DFT results

In3Lu (No. 221) | PBE (remark: doubtful) | electronic density of states near the Fermi level (within about 0.4 eV) 0.359 states/eV per atom
hafnium orthosilicate (No. 216) | PBE | volume 23.5 A^3/atom; vs experimental value: HfSiO4 (I41/amd): volume = 10.73 Å³/atom (diffraction)
AlGaN2 (No. 156) | PET-MAD-S 1.6 (machine-learned potential) | formation energy -1.16 eV atom⁻¹
AlIn7P3As2Sb3 (Pm) | vdW-DF-C09 (remark: doubtful: it includes the strain energy of another functional's geometry) | formation energy -0.13 eV atom⁻¹
PdFeZrSi2 (No. 119) | PET-OMat-S (machine-learned potential) (remark: without LO-TO splitting) | highest phonon wavenumber at q = 0 (without LO–TO splitting) 498 1/cm
NiPtSi2 (No. 31), (100) surface plane, 7.0 Å film | PBE | mean nearest-neighbor separation 2.324 Å | vertical distance between the film's topmost and bottommost nuclei 5.286 Å | closest atom–atom distance 2.248 Å
Pb5S4Se (No. 166), (11-20) surface plane, 8.4 Å film | PBEsol | EA 3.45 eV
Bi2Sb2SeTe5 (No. 6), 2D slab, 2 layers | LDA | calculated minimum direct band gap 0.486 eV
sphalerite zinc telluride, neutral missing Zn atom, 32-atom cell | LDA | calculated largest spacing between adjacent energy levels near the Fermi level 1.339 eV | calculated HOMO-LUMO energy gap ΔEHL 0.000 eV; vs experimental value: undoped ZnTe (F-43m): band gap = 2.39 eV (2 K)
Ga (Cmce), (010) surface, 11.6 Å film | PBE+rVV10L | WF 4.44 eV; vs experimental value: Ga (Cmce): work function = 4.2 eV
rhenium ditelluride (No. 205), substitutional Bi impurity at the Te site, 12.5% Bi | PBEsol | unit-cell parameter a 6.505 Å | mean dopant-site bond length (CN = 4) 2.916 Å | change in average atomic volume 1.088 %
TiTaAl6 (P4/mmm), Pb substituting for Al (next to 8 Al and 4 Ta), 1 in 24 | PBE | electronic density of states near the Fermi level (within about 0.4 eV) 0.306 states/eV per atom